Simulation summary

With G0W0 from PBE, we obtain for P-phase NaNbO3 (space group Pbcm) (on the r2SCAN structure) a calculated band gap of 4.11 eV. Experimentally, it has a band gap of 3.4 eV (approximate typical value).

With HSE06, corrected for spin-orbit coupling, we obtain for BaAg2SnS4 (space group I222, #23) a calculated band gap of 1.42 eV. Measurements on it find a band gap of 1.77 eV (powder, UV-Vis-NIR diffuse reflectance).

Calculations on K2ZnSn2Se6 (space group P4/ncc, #130) with PBE0 yield a calculated band gap of 3.28 eV. As measured, K2ZnSn2Se6 (tetragonal) has a band gap of 1.71 eV.

With r2SCAN, we obtain for TmPO4 (space group I41/amd) (remark: 4f levels left out) a calculated band gap of 6.98 eV.